First-principles data

Ge2HfIr2Li2Zr in #115, 193Ir Mössbauer spectrum
functional: DFT-r2SCAN
quadrupole splitting ΔE_Q of Ir: -0.03 mm/s
electric field gradient (EFG) V_zz at iridium nuclei: -0.163 ×10²¹ V/m²
EFG asymmetry parameter η at the Ir site: 0.68

MnO6PaRa2 in #139
functional: r2SCAN with spin–orbit coupling
magnetocrystalline anisotropy constant: 1.63 MJ/m³
E_MCA: 1.6 meV per magnetic atom

Rb3Ac2BiS6 in C2/m, Mg on Ac's site, in the growth that favours it most
functional: r2SCAN+rVV10 with HSE06 band edges
charge-state +3 formation energy (E_F at the VB maximum): -1.01 eV

wurtzite GaN in #186, K dopant on a Ga site (K_Ga), growth conditions giving the lowest defect formation energy
functional: r2SCAN with HSE06 band edges
defect formation energy with E_F halfway between the VBM and CBM: 6.30 eV

LaTeF in P63/mmc
functional: HSE06 with spin–orbit coupling
σ/τ at zero doping and T = 600 K: 5e-06 ×10¹⁸ per Ω m s

AuMg2Pd9 in #123
functional: DFT-r2SCAN
electric field gradient (EFG) V_zz at gold nuclei: 0.81 ×10²¹ V/m²
EFG asymmetry parameter η at the Au site: 0.00
absolute value of eQV_zz/h at the gold nucleus: 10.7 MHz
frequency of the uppermost Au NQR line: 5.33 MHz

RuS6V3 in #182
functional: DFT-HSE06
calculated band-gap energy: 0.41 eV

IrP2Ti6 in #189, 193Ir Mössbauer spectrum
functional: DFT-r2SCAN
quadrupole splitting ΔE_Q of Ir: 6.98 mm/s
electric field gradient (EFG) V_zz at iridium nuclei: 45.2 ×10²¹ V/m²
EFG asymmetry parameter η at the Ir site: 0.01

Co4Ni8Cu in C2/m
functional: r2SCAN with spin–orbit coupling
Cu orbital moment for magnetization along the b axis: 0.002 μB
Cu orbital magnetic moment (spin quantization axis along [0.59 0 1]): 0.002 μB

La2RhIrGa in P4/nmm
functional: DFT-r2SCAN
electric field gradient (EFG) V_zz at iridium nuclei: 17.2 ×10²¹ V/m²
EFG asymmetry parameter η at the Ir site: 0.00
absolute value of eQV_zz/h at the iridium nucleus: 340 MHz
frequency of the uppermost Ir NQR line: 170 MHz

B2CoIrSr in #119, 193Ir Mössbauer spectrum
functional: DFT-r2SCAN
quadrupole splitting ΔE_Q of Ir: 5.34 mm/s
electric field gradient (EFG) V_zz at iridium nuclei: 34.6 ×10²¹ V/m²
EFG asymmetry parameter η at the Ir site: 0.00

tetragonal rutile O2Sn, Nb dopant on a Sn site (Nb_Sn)
functional: DFT-HSE06
remark: further charges may be stable
(+/0) level relative to the valence band maximum: 2.81 eV

AuCIrSc2 in #123, 193Ir Mössbauer spectrum
functional: DFT-r2SCAN
quadrupole splitting ΔE_Q of Ir: -9.80 mm/s
electric field gradient (EFG) V_zz at iridium nuclei: -63.5 ×10²¹ V/m²
EFG asymmetry parameter η at the Ir site: 0.00

V2Si2O7 in P-1
functional: r2SCAN with spin–orbit coupling
V orbital magnetic moment (spin quantization axis along [0.69 1 0.08]): -0.039 μB
V orbital magnetic moment (spin quantization axis along [1 −0.71 −0.71]): -0.036 μB

scheelite O4SrW, Nb dopant on a W site (Nb_W), growth conditions giving the lowest defect formation energy
functional: r2SCAN with HSE06 band edges
remark: further charges may be stable
charge-state 0 formation energy (E_F at the VB maximum): 1.73 eV
charge-state -1 formation energy (E_F at the VB maximum): 3.51 eV

Pt2TiV in #123
functional: DFT-r2SCAN
density of states at the Fermi energy: 0.61 per eV per atom
bare Sommerfeld coefficient: 5.72 mJ/(mol K²)

Cu2O5S2Sc2Sr3 in #139, using the r²SCAN-relaxed structure
functional: G₀W₀@r2SCAN, plus r2SCAN's shift by spin-orbit coupling
calculated minimum direct band gap: 3.31 eV
observed: optical gap = 3.1 eV (at an unstated temperature)

Ni2FeSe4 in C2/m
functional: DFT-r2SCAN
mean spins by Hirshfeld partitioning (Fe): 3.28 μB

Cl8H2KMn in #2
functional: DFT-HSE06
calculated band-gap energy: 1.29 eV

InIr2Nb2 in #127, 193Ir Mössbauer spectrum
functional: DFT-r2SCAN
quadrupole splitting ΔE_Q of Ir: -1.74 mm/s
electric field gradient (EFG) V_zz at iridium nuclei: -10.3 ×10²¹ V/m²
EFG asymmetry parameter η at the Ir site: 0.76

BaN2Zr in #129, S dopant on a N site (S_N), 2c site at fractional coordinates (0.25, 0.25, 0.68), growth optimized for forming this defect
functional: r2SCAN with HSE06 band edges
remark: further charges may be stable
charge-state +1 formation energy (E_F at the VB maximum): -0.30 eV
charge-state 0 formation energy (E_F at the VB maximum): 1.77 eV

YCoRu in Imma
functional: r2SCAN with spin–orbit coupling
magnetocrystalline anisotropy constant: 0.12 MJ/m³
E_MCA: 0.039 meV per magnetic atom

TiFe2–Ge(001) interface
functional: DFT-r2SCAN
specific interface energy γ_i: 0.61 J/m²

beta-AgI in #186, geometry optimized at the r²SCAN+rVV10 level
functional: G₀W₀@HSE06
calculated band-gap energy: 3.41 eV
observed: band gap = 2.8 eV

Ni8IrPt2 in P-1
functional: r2SCAN with spin–orbit coupling
Ir orbital magnetic moment (spin quantization axis along [0.08 1 0.26]): 0.118 μB
Pt orbital magnetic moment (spin quantization axis along [0.08 1 0.26]): 0.113 μB
Ir orbital magnetic moment (spin quantization axis along [1 −0.03 0.24]): 0.108 μB
Pt orbital magnetic moment (spin quantization axis along [1 −0.03 0.24]): 0.112 μB

orthorhombic Au2O3(010)/orthorhombic FeSe2(001) heterojunction
functional: r2SCAN+rVV10 with HSE06 band edges
valence band offset E_v(Au2O3) − E_v(FeSe2): -0.47 eV
conduction band offset E_c(Au2O3) − E_c(FeSe2): 0.45 eV

INaO6Sr2 in #14, free holes
functional: r2SCAN with spin–orbit coupling
remark: The holes are so heavy that they may hop rather than move in bands, which the calculation assumes
(S²σ/τ)_max at room temperature: 10 ×10¹⁰ W/(m K² s)
(S²σ/τ)_max at T = 600 K: 10 ×10¹⁰ W/(m K² s)
(S²σ/τ)_max at T = 900 K: 10 ×10¹⁰ W/(m K² s)

θ-Al2O3 in C2/m, Si on Al's site next to a vacancy of O
functional: DFT-r2SCAN
(+/0) level relative to the valence band maximum: 4.59 eV
(0/−) level relative to the valence band maximum: 5.29 eV

FeRhTa2 in #123
functional: r2SCAN with spin–orbit coupling
orbital moment per Ta atom (M ∥ c): 0.007 μB
orbital moment per Rh atom (M ∥ c): 0.007 μB
orbital moment μ_L of Ta for spins parallel to the a axis: 0.013 μB
orbital moment μ_L of Rh for spins parallel to the a axis: 0.016 μB

AgZn2F5 in Cmcm
functional: r2SCAN with spin–orbit coupling
relaxation-time-normalized electrical conductivity of the undoped crystal parallel to the a axis at 900 K: 0.00021 ×10¹⁸ per Ω m s
intrinsic electrical conductivity in the b direction divided by the relaxation time at 900 K: 0.00014 ×10¹⁸ per Ω m s
undoped electrical conductivity over relaxation time along the c axis at 900 K: 0.00016 ×10¹⁸ per Ω m s

tetragonal ZnGeP2(101)/tetragonal CuGaSe2(101) heterojunction, coincidence cell 2
functional: r2SCAN+rVV10 with dielectric-dependent hybrid r2SCAN band edges
remark: this method missed its lab check
valence band offset E_v(ZnGeP2) − E_v(CuGaSe2): 0.09 eV

FePt6Sn in P4/mmm
functional: r2SCAN with spin–orbit coupling
orbital moment per Fe atom (M ∥ c): 0.046 μB
Fe orbital moment for magnetization along the b axis: 0.055 μB